When TiRuAl2 [F-43m, #216] ((001)-plane biaxial strain: +1.2%) is calculated with HSE, the calculated minimum direct band gap is 0.871 eV.

We ran HSE06+D3(BJ) on Sn4SSe7 [P3m1, #156] and found that its calculated minimum direct band gap is 1.640 eV.

When unstrained SrO (NaCl structure, Fm-3m) is measured, the smallest direct gap is 5.79 eV (2 K, at X). We ran r²SCAN on SrO [P42/mnm] (on the lattice of BaO) and found that its calculated minimum direct band gap is 2.422 eV.

When Zn5OSe4 [I-4m2, #119] is calculated with r²SCAN, the calculated minimum direct band gap is 1.457 eV.

When C9Si [R3m, #160] is calculated with HSE, the calculated minimum direct band gap is 4.215 eV.

When GaB2NAs2 [P3m1, #156] is calculated with TASK, the calculated minimum direct band gap is 0.550 eV.

We ran GLLB-SC on Y2CS [R3m] (-2.25% biaxial strain in the (11-20) plane, other dimensions held) and found that its calculated minimum direct band gap is 1.184 eV.

When InAlPAs [Pmm2, #25] is calculated with M05, the calculated minimum direct band gap is 2.463 eV.

When POFCl2 [P2_1/c, #14] (at p = 6 GPa) is calculated with HSE06+D3(BJ), the calculated minimum direct band gap is 7.353 eV.

When In5GaP6 [P3m1] is calculated with HSE, the calculated minimum direct band gap is 1.267 eV.

When Zn5STe4 [R3m, #160] (+2.25% [11-20]/[0001] shear strain) is calculated with HSE, the calculated minimum direct band gap is 1.460 eV, the E_strain is 0.955 meV atom⁻¹ and the shear stress τ is 0.501 GPa.

When Al3P2Sb [I-4m2] (+2% uniaxial strain along [001]) is calculated with SCAN0, the calculated minimum direct band gap is 2.717 eV.

When Mg3BN3 [P4/mmm, #123] (biaxially strained by +2% in the (001) plane, cell otherwise fixed) is calculated with LDA, the calculated minimum direct band gap is 0.385 eV.

When Mg2STe [R3m] (+4.5% biaxial strain in the (0001) plane) is calculated with r²SCAN, the calculated minimum direct band gap is 2.225 eV.

We ran evGW0@r²SCAN on tetragonal PbTiO3 (+2% [100] uniaxial strain) and found that its calculated minimum direct band gap is 3.928 eV.

We ran LAK on ZrTiPt2Si2 [P-4m2, #115] ((001)-plane biaxial strain: -4.5%) and found that its calculated minimum direct band gap is 1.156 eV.

When LaTeF [P4/nmm, #129] is calculated with vdW-DF3-opt1, the calculated minimum direct band gap is 0.744 eV.

Experimentally, unstrained AlSb (F-43m) has a smallest direct gap of 2.3 eV (300 K). When B3 AlSb (+1.5% [110]/[001] shear strain) is calculated with HSE, the calculated minimum direct band gap is 2.192 eV, the E_strain is 0.853 meV atom⁻¹ and the shear stress τ is 0.621 GPa.

When In4BAs2PSb2 [Cm, #8] ((001)-plane biaxial strain: -2.4%) is calculated with HSE12s+SOC, the calculated minimum direct band gap is 0.390 eV, the E_strain is 11.40 meV atom⁻¹ and the half-trace of the in-plane stress tensor (compression negative) is -2.933 GPa.

When CdBr3 [C2, #5] is calculated with HSE12, the calculated minimum direct band gap is 4.053 eV.

Experiment gives YTaO4 (C2/c) at ambient pressure a band gap of 5.0 eV (transmittance). We ran HSE on M-YTaO4 (at p = 3 GPa) and found that its calculated minimum direct band gap is 5.901 eV.

Experimentally, unstrained BAs (zinc blende, F-43m) has a smallest direct gap of 4.12 eV (300 K, spectroscopic ellipsometry). We ran DD-r²SCANH on cubic BAs ((110)-plane biaxial strain: -1%) and found that its calculated minimum direct band gap is 3.888 eV.

We ran HSE on Be2CuInTe4 [I-42m, #121] and found that its calculated minimum direct band gap is 2.058 eV and its harmonic average of the effective mass of holes over crystal directions is 0.254 m0.

We ran optB86b-vdW on At2I [C2] and found that its calculated minimum direct band gap is 0.864 eV.

We ran HSE on K2ZnGeO4 [I-4, #82] and found that its calculated minimum direct band gap is 4.713 eV.

We ran rVV10 on RuO4 [I-42m, #121] (at p = 1.5 GPa) and found that its calculated minimum direct band gap is 2.206 eV.

When Ruddlesden-Popper Ba2ZrO4 [I4/mmm, #139] (at p = 9 GPa) is calculated with r²SCAN+D3(BJ), the calculated minimum direct band gap is 3.813 eV.

We ran SCAN0 on LiMgP [F-43m] (on the lattice of LiMgAs) and found that its calculated minimum direct band gap is 3.795 eV.

We ran B3PW91 on Mg3Zn3Se5Te [P3m1, #156] and found that its calculated minimum direct band gap is 2.051 eV.

We ran HSE on CN [Pnnm, #58] ((010)-plane biaxial strain: +0.5%) and found that its calculated minimum direct band gap is 5.976 eV.

Measurements on unstrained Sr3V2O8 (R-3m) find a band gap of 3.45 eV (powder, 295 K, UV-visible diffuse reflectance). We ran GGA-PBEsol on palmierite-type Sr3V2O8 ((0001)-plane biaxial strain: -3.6%) and found that its calculated minimum direct band gap is 3.812 eV.

Measurements on BN (hexagonal (h-BN), P63/mmc) find a smallest direct gap of 6.45 eV (film, doped, 300 K, photocurrent excitation spectroscopy). When BN [Fmm2, #42] ((010)-plane biaxial strain: +1%) is calculated with HSE, the calculated minimum direct band gap is 5.812 eV.